HfNbN2 (P-6m2) | PET-OMat-S (machine-learned potential) | formation enthalpy: -1.42 eV atom⁻¹
In2Ga2P3F3 (#146) | PET-MAD-S 1.6 (machine-learned potential) | elastic stiffness coefficient c11: 98.84 GPa | elastic stiffness coefficient c12: 44.96 GPa | elastic stiffness coefficient c13: 19.55 GPa | elastic stiffness coefficient c33: 52.52 GPa | elastic stiffness coefficient c44: -1.06 GPa
MgSnN2 (#122) | HSE06@PBE | theoretical minimum vertical band gap: 2.119 eV; vs measured: MgSnN2 (alloy, Fm-3m): band gap 2.3 eV
SnCdZn2O4 (Pm) | GGA-PBEsol | mean Sn-site bond distance (CN = 4): 2.183 Å
PaOBr3 (C2/m) | r²SCAN | theoretical minimum vertical band gap: 2.069 eV
ordered Sn0.5Ge0.5P (#160) | optB86b-vdW | atomic volume: 27.2 A^3/atom
PbSi5N8 (#166) | GGA-PBEsol | mass per unit volume: 5.800 g cm⁻³ | mean nearest-neighbour distance: 1.856 Å | lattice parameter along the a axis: 5.652 Å | c lattice constant: 14.27 Å | mean Pb-site bond distance (CN = 6): 2.136 Å
YScN2 (#123) | MACE-MPA-0 (machine-learned potential) | formation enthalpy: -1.77 eV atom⁻¹
CuAu-I ordered In0.5Ga0.5As (#115), +1.5% uniaxial deformation along [110] | PET-MAD-S 1.6 (machine-learned potential) | strain energy Es: 1.130 meV/atom | uniaxial tensile stress (negative in compression): 0.915 GPa
ZrN (#216), cell parameters taken from NbN | PW91 (remark: without LO-TO splitting) | maximum zone-center phonon frequency (no LO-TO splitting): 583 1/cm
Na2Zn3Te4 (P-43m) | LDA | reciprocal of the direction-averaged inverse hole effective mass: 0.237 m0
CrMoN2 (#164), pressurized to 4 GPa | GGA-PBE (remark: doubtful) | volumetric strain: -1.125 %
L10 FeNi (#123), pressurized to 10 GPa | r²SCAN | average DOS within approximately ±0.2 eV of the Fermi level: 0.555 states/eV per atom | average electron speed at the Fermi level: 5.242 10⁵ m/s | spin polarisation near the Fermi level: -49.68 % | largest single-site spin moment (m_max): 2.835 μB; vs measured: Fe0.5Ni0.5 (alloy, Fm-3m) at ambient pressure: ordered moment 2.6 μB (for Fe, neutron diffraction and magnetometry)
InCu7O4 (C2/m), +0.75% biaxial strain in the (001) plane | r²SCAN | strain energy Es: 0.125 meV/atom | half-trace of the in-plane stress tensor (compression negative): 0.328 GPa
Cd4ZnSe5 (Imm2) | Stillinger-Weber (force field) | modulus of rigidity (Hill average): 30.98 GPa | Young's modulus (Voigt–Reuss–Hill average): 78.49 GPa
Na2PtH6 (Fm-3m), +2% biaxial strain in the (001) plane | rVV10 | atomic volume: 10.9 A^3/atom
WTiO4 (#65), biaxial ε∥ = -1%, (100) plane | GGA-PBE | atomic volume: 10.9 A^3/atom
Nb3V2N5 (#38) | GGA-PBEsol | theoretical bandgap: 0.00 eV
ε-Ni3N | GGA-PBEsol | atomic volume: 9.5 A^3/atom
CuInTe2 (#160) | GGA-PBEsol | mass per unit volume: 6.136 g cm⁻³ | mean nearest-neighbour distance: 2.615 Å | lattice parameter along the a axis: 4.347 Å | c lattice constant: 21.51 Å | mean In-site bond distance (CN = 4): 2.822 Å; vs measured: CuInTe2 (chalcopyrite, I-42d): density 6.1 g/cm³
Sr3HfMoO7 (#107) | r²SCAN | magnetization M: 0.14 μB per atom
ordered Mg0.5Zn0.5O (#8) | SevenNet-0 (machine-learned potential) | atomic volume: 12.3 A^3/atom
Ga3PAs2 (#186), biaxial ε∥ = -0.8%, (10-10) plane | GFN1-xTB (tight binding) | atomic volume: 23.2 A^3/atom
RuCoNiAl6 (#44) | PET-OMat-S (machine-learned potential) | formation enthalpy: -0.35 eV atom⁻¹